compound & symmetry & case & observed & functional & remark & result \\
\hline
sinoite (Si2ON2) & - & - & volume 11.82 Å³/atom (diffraction) & DFT-r2SCAN & - & V/N 11.9 Å³ per atom \\
PrFe4P12 & No. 204 & - & - & r2SCANh & - & aggregate shear modulus 135 GPa; isotropic modulus of elasticity E 319 GPa; Poisson's ratio (polycrystalline average) 0.184; elastic modulus C11 357 GPa; elastic modulus C12 74.2 GPa; elastic modulus C13 74.2 GPa \\
RuB2-type OsB2 & - & - & a = 4.686, b = 2.873, c = 4.078 Å (orthorhombic OsB2 type, 300 K, Pmmn setting, powder XRD, on the paper's own axes) & r2SCANh & - & lattice parameter a 2.864 angstrom; unit-cell edge length b 4.674 angstrom; c-axis length 4.071 angstrom \\
pyrite-type PtAs2 & - & - & Debye temperature 325 K (approximate) & vdW-DF3-opt2 & - & sound velocity, longitudinal 4.97 km s⁻¹; speed of sound (shear) 2.88 km s⁻¹; Debye temperature 359 K \\
triclinic CuWO4 & No. 2 & - & ordered moment 0.67 μB (triclinic cuproscheelite, for Cu) & PBE+U & - & site-resolved spin magnetic moment of Cu 0.57 Bohr magnetons \\
Tm2S3 & Ia-3 & - & - & LAK & 4f levels left out & calculated direct band gap 2.97 eV \\
galena (PbS) & No. 225 & - & C44 23 GPa (300 K) & optB88-vdW & - & elastic modulus C33 136 GPa; elastic modulus C44 19.2 GPa; elastic modulus C66 19.2 GPa \\
Pd & - & - & bulk modulus 193 GPa (compressibility) & revPBE & - & bulk modulus B_0 151 GPa \\
hexagonal WC & No. 187 & - & C33 972 GPa (single crystal), C44 328 GPa (single crystal, ultrasonic pulse-echo) & revTPSS & - & elastic modulus C33 978 GPa; elastic modulus C44 327 GPa; elastic modulus C66 245 GPa \\
cubic EuF2 & - & - & volume 16.23 Å³/atom (diffraction) & r2SCAN0 & - & V/N 16.4 Å³ per atom \\
RuIn3 & No. 136 & with r2SCAN cell and atomic positions & - & DD-RSH-CAM with spin-orbit coupling & - & calculated VBM–CBM gap 0.37 eV \\
L12-ordered Fe3Pt & - & - & a = 3.72 Å & rVV10 & - & lattice parameter a 3.756 angstrom \\
Be & No. 194 & - & bulk modulus 115 GPa (polycrystal, grade I-701-H) & revTPSS & - & bulk modulus B_0 123 GPa \\
BaAg2SnS4 & I222 & - & a = 6.854, b = 7.127, c = 8.117 Å (diffraction, on the paper's own axes) & rVV10 & - & lattice parameter a 6.933 angstrom; unit-cell edge length b 7.267 angstrom; c-axis length 8.180 angstrom \\
Ba4Au3Ge20 & Pm-3n & - & volume 23.32 Å³/atom (diffraction) & revTPSS & - & V/N 23.3 Å³ per atom \\
LiAlSi2O6 & C2/c & - & shear modulus 72 GPa (spodumene, single crystal, 298 K, isotropic average), Poisson's ratio 0.26 (spodumene, isotropic Voigt-Reuss-Hill average from single-crystal elastic constants); LiAlSi2O6 (keatite type, P41212): Young's modulus 118 GPa (ceramic) & revPBE & - & aggregate shear modulus 70.2 GPa; isotropic modulus of elasticity E 176 GPa; Poisson's ratio (polycrystalline average) 0.255; elastic modulus C11 190 GPa; elastic modulus C12 71.0 GPa; elastic modulus C13 90.2 GPa \\
Th3P4-type La3Se4 & - & - & volume 26.56 Å³/atom (diffraction) & revTPSS & - & V/N 26.4 Å³ per atom \\
tetragonal SrC2 & I4/mmm & - & volume 19.09 Å³/atom (diffraction) & r2SCAN-L & - & V/N 18.8 Å³ per atom \\
La3Si2 & P4/mbm & - & - & MS2 & - & ΔE_f -0.61 eV/atom \\
InI & No. 63 & - & formation enthalpy -116 kJ/mol, or -0.601 eV/atom (orthorhombic) & DFT-HSE06 & - & ΔE_f -0.53 eV/atom \\
demicheleite-(I) (BiSI) & Pnma & - & a = 8.516, b = 4.176, c = 10.264 Å (powder, 300 K, synchrotron XRD, on the paper's own axes) & revPBE+D3 & - & lattice parameter a 8.344 angstrom; unit-cell edge length b 4.158 angstrom; c-axis length 9.970 angstrom \\
tarapacaite (K2CrO4) & - & - & volume 16.84 Å³/atom (diffraction) & B3LYP & - & V/N 17.8 Å³ per atom \\
BaNd2Ti3O10 & P21/m & - & - & DFT-HSE06 & it relaxed far from the starting structure & ε_∞ 4.48 \\
orthorhombic CsPbBr3 & - & - & - & r2SCAN+rVV10 & - & ε_∞ 4.11 \\
rock-salt NbC & Fm-3m & - & zone-centre TO phonon 17 THz (zone-centre optical mode, TO and LO not distinguished) & PET-MAD, harmonic, on a structure that the potential relaxed and DFT didn't & - & ν_TO(Γ) 411 1/cm \\
CrB & No. 63 & - & a = 2.972, b = 7.865, c = 2.93 Å (powder, X-ray diffraction, on the paper's own axes) & rev-vdW-DF2 & - & lattice parameter a 2.915 angstrom; unit-cell edge length b 7.815 angstrom; c-axis length 2.905 angstrom \\
wolframite-type MnMoO4 & P2/c & - & MnMoO4 (C2/m): static permittivity 8.5 (ceramic, microwave frequency) & RPBE & - & static relative permittivity 24.0 \\
CeOs4P12 & Im-3 & - & - & BLYP & - & ΔE_f -0.52 eV/atom \\
Ag2Nb(S2)(P2S6) & No. 62 & - & a = 12.219, b = 26.372, c = 6.752 Å (diffraction, on the paper's own axes) & HSEsol & - & lattice parameter a 12.209 angstrom; unit-cell edge length b 26.363 angstrom; c-axis length 6.731 angstrom \\
SrTa2O6 & Pnma & - & band gap 4.4 eV (orthorhombic) & PBE0 & - & calculated VBM–CBM gap 5.59 eV \\
InAs & - & - & volume 27.79 Å³/atom (diffraction) & DFT-PBE & - & V/N 29.6 Å³ per atom \\
K2AgVS4 & Fddd & - & - & r2SCANh & - & ΔE_f -1.14 eV/atom \\